First-principles data

According to r²SCAN, hcp Au (P63/mmc) has a mean Fermi speed of 13.54 10⁵ m/s. According to GGA-PBEsol, a neutral missing Sb atom (v_Sb) (site 2 of 2) in In3AsSb2 (P3m1) (24-site supercell) has an average displacement of first-nearest-neighbor atoms away from the defect site of -0.287 angstrom and a greatest distance moved by any host atom of 1.008 angstrom. According to GGA-PBEsol, a (0001) film of Si3N4 (about 7 Å thick, with P for the outermost N) has an ionization energy of 5.84 eV. According to GGA-PBEsol, Li2H4O2BrCl (P2_1/m) (remark: doubtful) has a hole effective mass (harmonic mean over directions) of 1.503 mₑ. According to DFT-LDA, tin difluoride (SnF2) (P2_12_12_1) (remark: doubtful) has a lattice parameter a of 4.501 angstrom. In the lab, it shows a = 4.989, b = 5.139, c = 8.478 Å (powder, diffraction, on the paper's own axes). At the GGA-PBEsol level, the hexagonal tungsten mononitride(11-20) surface (P-6m2) (7.1 Å thick film) shows a surface energy of 2.13 J m⁻². At the GGA-PBE level, a neutral missing O atom (v_O) (2-fold site) in AlInO3 (R32) (40-atom host supercell, chemical potentials taken from the elemental phases) shows an energy of formation of 4.92 eV. At the GGA-PBE level, a Mn substitutional on Ru (Mn_Ru) in half-Heusler RuTaSb (1/8 substitution) shows a substitutional energy of 1.01 eV. According to HSE06@PBE, a 2D sheet of orthorhombic thallous fluoride (Pbcm) (3L) has a computed bandgap of 3.98 eV. According to r²SCAN, the PdRb2C2(11-20) surface (P-3m1) (5.3 Å thick film) has an electron affinity of 0.42 eV. At the GGA-PBE level, SnMnSbAsO8 (Cm) shows a mean As–neighbor distance (4 nearest neighbors) of 1.740 angstrom and a mean Sb–neighbor distance (4 nearest neighbors) of 1.915 angstrom. At the MACE-MPA-0 (machine-learned potential) level, PbSr2BaO (P4/mmm) shows an E_f of -1.46 eV atom⁻¹.